Calculated properties

Zn<sub>2</sub>PbBi (Pm) by PBEsol+D3 => average DOS within approximately ±0.2 eV of the Fermi level 0.414 states/eV per atom, mean carrier speed at the Fermi energy 9.419 10⁵ m/s
NbWHf2O8 (No. 8) by PBEsol => formation enthalpy -2.79 eV atom⁻¹
Li<sub>2</sub>TaNbO<sub>6</sub> (Pmm2) by PBE => minimum optical phonon frequency ω<sub>min</sub> at the Γ point (imaginary modes negative) 75.65 cm⁻¹, direction-averaged optical dielectric constant 4.513, mean long-wavelength refractive index 2.124
GeSi<sub>13</sub> (R3m) by MACE-MPA-0 (machine-learned potential) => volume per atom 20.6 Å3/atom
W<sub>3</sub>MoS<sub>6</sub>Te<sub>2</sub> (Pm) by optB88-vdW => hole conductivity effective mass (directional harmonic mean) 0.890 m_0
KI, sheet by LDA => ionization energy 5.97 eV
CuGaI<sub>4</sub> (I-4), +1.5% (001) biaxial strain by PBEsol => lattice constant a 6.218 Å, c 11.19 Å, density ρ 4.918 g/cm^3, average nearest-neighbour interatomic distance 2.574 Å, shortest Cu nearest-neighbour distance 2.573 Å, maximum distance from Cu to its first-shell neighbors 2.573 Å; vs experiment: unstrained CuGaI4 (I-4): a = 6.123, c = 11.497 Å (diffraction)
CrFeNi2 (Pmmm), +0.8% biaxial strain in the (001) plane by PBE => average DOS within approximately ±0.4 eV of the Fermi level 1.058 states/eV per atom, largest local spin magnetic moment μ<sub>spin</sub> 2.551 μB, E<sub>strain</sub> 1.582 meV atom⁻¹, mean in-plane stress σ<sub>∥</sub> (positive = tensile) 3.143 GPa
Pb<sub>2</sub>TiSnO<sub>6</sub> (I4mm), -1% (001) biaxial strain by PBEsol => volume per atom 12.8 Å3/atom
HfW<sub>3</sub>Se<sub>8</sub> (P1) by PBEsol => volume per atom 19.4 Å3/atom
Na<sub>2</sub>Li<sub>2</sub>SSe (R3m) by LDA => bulk modulus B 36 GPa
WS<sub>3</sub> (tungsten trisulfide) (P4/nmm) by PET-OMat-S (machine-learned potential) (remark: doubtful: it includes the strain energy of another functional's geometry) => formation enthalpy -0.07 eV atom⁻¹
MnCr<sub>2</sub>Se<sub>2</sub>O<sub>10</sub> (C2/m) by PBE+U => volume per atom 13.7 Å3/atom
GaN, sheet by GFN1-xTB (tight binding) => average in-plane Young's modulus of the sheet 59.49 N/m
Ba<sub>2</sub>TiZrO<sub>6</sub> (P4/mmm), at 3 GPa by rigid-ion Morse (force field) => volume per atom 13.6 Å3/atom
V2Ta3C5 (C2/m) by PET-MAD-S 1.6 (machine-learned potential) (remark: without LO-TO splitting) => highest-frequency Γ mode without LO–TO splitting 665 cm⁻¹